When Sm2O3 (C2/m) is calculated with PBE0 (remark: 4f levels left out), the computed minimum direct band gap is 6.15 eV. In experiments on Sm2O3 (B-form, C2/m), the optical gap is 5.04 eV (film, 298 K, UV absorption edge). We ran HSEsol on AsSeI (P21/c, no. 14) and found that its computed energy gap is 2.12 eV. When paraelectric SbSI (Pnma) is calculated with revPBE+D3, the computed minimum direct band gap is 1.61 eV. When SbSI (Pnma) is measured, the smallest direct gap is 1.88 eV (paraelectric, along c, 298 K, E parallel to c, absorption edge). We ran AM05 on rock-salt calcium monosulfide and found that its zone-center transverse-optic mode frequency ωTO is 223 1/cm. Experimentally, CaS (Fm-3m) has a zone-centre TO phonon of 229 cm⁻¹. When B1 rubidium bromide is calculated with PBE0, the computed energy gap is 6.11 eV. Experimentally, it has a band gap of 7.4 eV (rocksalt). When dithallium tritelluride (Cc, no. 9) is calculated with HSEsol, the cell parameter a is 11.866 Å, the cell parameter along the b axis is 6.671 Å, the cell parameter along the c axis is 10.225 Å and the angle between the a and c axes is 122.31 °. When cubic perovskite KMnF3 (Pm-3m) is calculated with B3LYP, the K0 is 64 GPa. Measurements on KMnF3 (Pm-3m) find a bulk modulus of 63.22 GPa (perovskite, single crystal, 298 K, isothermal, ultrasonic pulse). We ran PBE+D3 on Nb2AlC MAX phase (P63/mmc) (remark: without LO-TO splitting) and found that its highest optical phonon frequency at Γ is 651 1/cm. When Cs2MgGe3Se8 (P212121, no. 19) is calculated with PBE+D3, the volume is 30.5 Å^3/atom. In experiments on Cs2MgGe3Se8 (P212121), the volume is 30.95 Å³/atom (293 K, diffraction). We ran LDA on palmierite-type tristrontium phosphate and found that its orientation-averaged shear modulus G is 56.2 GPa, its orientation-averaged Young's modulus is 144 GPa, its ν (polycrystalline) is 0.282, its second-order elastic constant C11 is 175 GPa, its second-order elastic constant C12 is 71.4 GPa and its second-order elastic constant C13 is 67.5 GPa. We ran r²SCAN+D3 on tetragonal tungsten silicide (I4/mmm, no. 139) and found that its cell parameter a is 3.195 Å and its cell parameter along the c axis is 7.773 Å. Measurements on WSi2 (I4/mmm) find a = 3.212, c = 7.835 Å (MoSi2 type). When Sr(NO3)2 (Pa-3) is calculated with BEEF-vdW, the E_f is -1.09 eV per atom. Experiment gives it a formation enthalpy of -233.8 kcal/mol (298 K). We ran r2SCAN on A15 Cr3Ga and found that its E_f is -0.01 eV per atom. In experiments on Cr3Ga (Pm-3n), the formation enthalpy is -47.1 kJ/mol (give or take 0.019, by high-temperature direct synthesis calorimetry). We ran HSEsol on hcp Tc (P63/mmc) and found that its orientation-averaged shear modulus G is 138 GPa, its orientation-averaged Young's modulus is 366 GPa, its ν (polycrystalline) is 0.331, its second-order elastic constant C11 is 578 GPa, its second-order elastic constant C12 is 287 GPa and its second-order elastic constant C13 is 216 GPa. Experimentally, it has a shear modulus of 124 GPa (hcp, polycrystal, 78 K), a Young's modulus of 328 GPa (hcp, polycrystal, 78 K) and a Poisson's ratio of 0.309 (hcp, polycrystal, 298 K). We ran r²SCAN+rVV10 with independent particles and HSE06's gap on monoclinic GaTe (C2/m) (on the r2SCAN+rVV10 structure) (remark: at long wavelengths) and found that its index of refraction is 2.99 and its birefringence is 0.0734. We ran vdW-DF-cx on PrLuSe3 (Cmcm, no. 63) and found that its E_f is -1.90 eV per atom. When B11 TiAg (P4/nmm, no. 129) is calculated with HSE06, the E_f is -0.04 eV per atom. Experiment gives it a formation enthalpy of -3.199 kJ/mol, or -0.01658 eV/atom (powder, direct synthesis calorimetry). We ran r2SCAN on brownmillerite Sr2Co2O5 (Ima2, no. 46) and found that its second-order elastic constant C33 is 191 GPa, its second-order elastic constant C44 is 49.6 GPa and its second-order elastic constant C66 is 56.4 GPa. When C (Fd-3m) is calculated with PBE, the zone-center transverse-optic mode frequency ωTO is 1290 1/cm and the LO(Γ) frequency is 1290 1/cm. When C (Fd-3m) is measured, the zone-centre TO phonon is 1332 cm⁻¹ (diamond, first-order Raman shift) and the zone-centre LO phonon is 1333 cm⁻¹ (diamond, 300 K). When rock-salt lithium hydride is calculated with r²SCAN, at 300 K with vibrations, the volume is 8.7 Å^3/atom. In experiments on it, the volume is 8.16 Å³/atom (diffraction). We ran r2SCAN on Nb3Au (Pm-3n, no. 223) and found that its cell parameter a is 5.218 Å. In experiments on it, a = 5.21 Å (A15). When tantalum(V) chloride (C2/m, no. 12) is calculated with PBE+D3, the computed energy gap is 2.74 eV. We ran HSE06+D3 on ZrPd (Cmcm, no. 63) and found that its cell parameter a is 3.244 Å, its cell parameter along the b axis is 10.270 Å and its cell parameter along the c axis is 4.318 Å. We ran DD-RSH-CAM with spin-orbit coupling on cubic SrF2 (Fm-3m) (on the r2SCAN structure) and found that its computed minimum direct band gap is 13.06 eV. We ran HSE06 on (NH4)6Sb4(SO4)3F12 (P3, no. 143) (remark: it relaxed far from the starting structure) and found that its computed minimum direct band gap is 5.58 eV. When CsSbS2 (P21/c, no. 14) is calculated with r²SCANh, the volume is 33.8 Å^3/atom. Experimentally, it has a volume of 32.64 Å³/atom (diffraction). When MgB4 (Pnma) is calculated with BEEF-vdW, with its ensemble's spread, the E_f is -0.13 eV per atom. Experimentally, it has a formation enthalpy of -105.02 kJ/mol (powder, 298.15 K, equilibrium pressure). We ran r²SCAN+D3 on rhodium monosilicide (P21/c, no. 14) and found that its E_f is -0.86 eV per atom. Measurements on RhSi (P213) find a formation enthalpy of -122.17 kJ/mol. We ran QSGW on double perovskite barium zinc tungstate (geometry: r2SCAN) and found that its computed minimum direct band gap is 5.88 eV. When CdI2-type manganous iodide is calculated with r²SCAN+rVV10, the E_f is -0.81 eV per atom. Experimentally, it has a formation enthalpy of -59.3 kcal/mol, or -0.857 eV/atom (298 K). We ran r²SCAN0 on BaEr2ZnO5 (Pnma, no. 62) (remark: of the electrons alone, at long wavelengths) and found that its index of refraction is 1.95 and its birefringence is 0.0125. We ran PBE+U on holmium orthoferrite (HoFeO3) (remark: in its own antiferromagnetic order; 4f moments left out) and found that its net magnetization is 0.00 Bohr magnetons per atom. Measurements on it find a saturation moment per atom of 0.0082 μB (orthoferrite, in a saturating field, weak ferromagnetic moment of canted antiferromagnet).